- rhombohedral Al3B2P2As3 (space group R3m), (11-20) biaxial strain, ε = -1%: PBE V/N 18.4 Å3/atom
- tetragonal barium bismuth tantalum oxide (Ba2BiTaO6) (space group P4/mmm): r2SCAN V/N 15.8 Å3/atom
- half-Heusler MgAuSn: r2SCAN V/N 22.2 Å3/atom; vs expt.: volume 21.95 Å³/atom (diffraction)
- monoclinic vanadium silver gallium oxide (V3Ag2GaO8) (space group C2/m): PBE+U V/N 12.1 Å3/atom